Simulation summary

Q: What does r2SCAN+D3(BJ) give for AlGaSe2Te in R3m?
A: The formation energy per atom is -0.64 eV per atom.

Q: What does r²SCAN give for LaRhBN in P4/nmm?
A: The unit-cell parameter a is 3.878 angstrom, the length of lattice vector c is 7.478 angstrom, the density is 7.876 g/cm^3, the mean nearest-neighbour (NN) spacing is 1.911 angstrom and the average distance from N to the nearest atom is 1.467 angstrom.

Q: What does SCAN+rVV10 give for rhombohedral AsCuSSi in R3m (remark: doubtful: it includes the strain energy of another functional's geometry)?
A: The formation energy per atom is -0.36 eV per atom.

Q: What does HSE give for rhombohedral CGaHf2 in R3m?
A: The cell volume per atom is 16.4 Å³/atom.

Q: What does r²SCAN give for monoclinic As4MnRu in P2/m?
A: The net spin moment is 0.37 μB per atom.

Q: What does GFN1-xTB (tight binding) give for 4H-CSi?
A: The cell volume per atom is 11.3 Å³/atom.
Experiment gives CSi (R3m) a volume of 10.36 Å³/atom (diffraction).

Task: estimate the OFR2 result for monoclinic Pd5Ta in C2/m (remark: doubtful: it includes the strain energy of another functional's geometry).
Answer: formation energy per atom -0.40 eV per atom

Task: estimate the SevenNet-l3i5 (machine-learned potential) result for tetragonal ErS4V in I4_1/amd.
Answer: cell volume per atom 24.1 Å³/atom

Task: estimate the r²SCAN result for monoclinic AgIr2Mo2PtW2 in Pm (2/2 SL).
Answer: density 17.02 g/cm^3, mean nearest-neighbour (NN) spacing 2.745 angstrom, unit-cell parameter a 8.960 angstrom, b lattice parameter 2.760 angstrom, length of lattice vector c 9.838 angstrom and cell angle beta (conventional cell) 90.00 °

Q: What does GGA-PBEsol give for monoclinic S2SeSnTeZr in Pc (2/2 SL)?
A: The DOS within ~0.4 eV of E_F is 0.247 states/eV per atom.

Q: What does MACE-MPA-0 (machine-learned potential) give for hexagonal LiO2Ta in P6_3/mmc?
A: The Hill shear modulus is 97.42 GPa, the isotropic Young's modulus in the Voigt–Reuss–Hill (VRH) scheme is 245.9 GPa, the C11 is 338.3 GPa, the C12 is 130.0 GPa, the C13 is 65.05 GPa and the C33 is 356.1 GPa.

Task: estimate the EAM (force field) result for orthorhombic MoPdPt in Cmmm (1/1 SL).
Answer: Hill shear modulus 35.13 GPa, isotropic Young's modulus in the Voigt–Reuss–Hill (VRH) scheme 98.84 GPa, Poisson's ratio (Voigt–Reuss–Hill average) 0.407, speed of sound (longitudinal, polycrystalline) 3.954 km/s, transverse elastic wave velocity in the polycrystal 1.568 km/s and Debye temperature (elastic) 212.6 K